formula	symmetry	case	functional	remark	volume [Å³/atom]	measured
GaY	Cmcm	-	HSE06	-	24.1	volume = 23.79 Å³/atom (diffraction)
BaTe3	P-421m	-	HSE06	-	35.6	-
NiCo2Ru2	P2/m	-2% biaxial strain in the (001) plane	HSE06	doubtful	12.5	-
ZnCdSSe	Pmm2	+2.4% biaxial strain in the (001) plane	Stillinger-Weber (force field)	-	24.3	-